Computed values

With r2SCAN meta-GGA, we obtain for InBiBa$_{2}$O$_{6}$ [Fm-3m] (remark: has imaginary modes; without LO-TO splitting) a highest Γ-point phonon frequency of 698 1/cm. Calculations on Ca6RuN5 [Cmcm] with r2SCAN meta-GGA (remark: without LO-TO splitting) yield a highest Γ-point phonon frequency of 779 1/cm. Calculations on AlAsS4 [I222] with r2SCAN+rVV10 (remark: without LO-TO splitting) yield a highest Γ-point phonon frequency of 505 1/cm. With r2SCAN meta-GGA, we obtain for painite (CaAl$_{9}$ZrO$_{18}$B) (remark: without LO-TO splitting) a highest Γ-point phonon frequency of 1334 1/cm. Calculations on NiAs-type TiAs [P63/mmc] with r2SCAN meta-GGA (remark: without LO-TO splitting) yield a highest Γ-point phonon frequency of 272 1/cm. With r2SCAN meta-GGA, we obtain for In2S3 [R-3c] (remark: without LO-TO splitting) a highest Γ-point phonon frequency of 341 1/cm. In the lab, In2S3 (tetragonal defect spinel, I41/amd) shows a highest zone-centre phonon of 367 cm⁻¹ (Raman scattering). With r2SCAN+U, we obtain for V$_{2}$Gd$_{5}$O$_{12}$ [C2] (remark: without LO-TO splitting) a highest Γ-point phonon frequency of 757 1/cm. Calculations on La6FeGe2S14 [P3] with r2SCAN meta-GGA (remark: without LO-TO splitting) yield a highest Γ-point phonon frequency of 425 1/cm. With PBEsol+U, we obtain for HfFeF$_{6}$ [Immm] (remark: without LO-TO splitting) a highest Γ-point phonon frequency of 654 1/cm. Calculations on Ca2PbO4 [Pbam] with r2SCAN meta-GGA (remark: without LO-TO splitting) yield a highest Γ-point phonon frequency of 560 1/cm. With r2SCAN meta-GGA, we obtain for PdSiF$_{6}$ [R-3] (remark: without LO-TO splitting) a highest Γ-point phonon frequency of 690 1/cm. Calculations on herbertsmithite (Cu$_{3}$ZnO$_{6}$H$_{6}$Cl$_{2}$) with r2SCAN meta-GGA (remark: without LO-TO splitting) yield a highest Γ-point phonon frequency of 3503 1/cm. Calculations on BN [P6$_{3}$/mmc] with r2SCAN+rVV10 (remark: has imaginary modes; without LO-TO splitting) yield a highest Γ-point phonon frequency of 1373 1/cm. Experiment gives it a highest zone-centre phonon of 1367 cm⁻¹ (hexagonal, AA' stacking, infrared spectroscopy). With r2SCAN+rVV10, we obtain for Rb3As [P63/mmc] (remark: without LO-TO splitting) a highest Γ-point phonon frequency of 107 1/cm. Calculations on SrAlO$_{4}$B [Pccn] with r2SCAN meta-GGA (remark: without LO-TO splitting) yield a highest Γ-point phonon frequency of 1408 1/cm. With r2SCAN+rVV10, we obtain for Ba2HfZrS6 [Fm-3m] (remark: has imaginary modes; without LO-TO splitting) a highest Γ-point phonon frequency of 471 1/cm. Calculations on SnSe [I4/m] with r2SCAN+rVV10 (remark: without LO-TO splitting) yield a highest Γ-point phonon frequency of 205 1/cm. Calculations on SiAs4Se8 [F-43m] with r2SCAN+rVV10 (remark: without LO-TO splitting) yield a highest Γ-point phonon frequency of 381 1/cm. Calculations on AuRb$_{3}$Si$_{4}$ [Pmmn] with r2SCAN meta-GGA (remark: without LO-TO splitting) yield a highest Γ-point phonon frequency of 468 1/cm. Calculations on InNbF5 [Imma] with r2SCAN+rVV10 (remark: has imaginary modes; without LO-TO splitting) yield a highest Γ-point phonon frequency of 607 1/cm. Calculations on Ta$_{2}$Ti$_{3}$C$_{4}$ [C2/m] with r2SCAN meta-GGA (remark: without LO-TO splitting) yield a highest Γ-point phonon frequency of 721 1/cm. Calculations on ZrCoSbO$_{6}$ [P4$_{2}$nm] with r2SCAN+U (remark: without LO-TO splitting) yield a highest Γ-point phonon frequency of 796 1/cm. With r2SCAN meta-GGA, we obtain for KCdAu$_{3}$C$_{6}$N$_{6}$ [P312] (remark: without LO-TO splitting) a highest Γ-point phonon frequency of 2232 1/cm. With r2SCAN meta-GGA, we obtain for ZrY$_{2}$O$_{5}$ [Pnma] (remark: without LO-TO splitting) a highest Γ-point phonon frequency of 660 1/cm.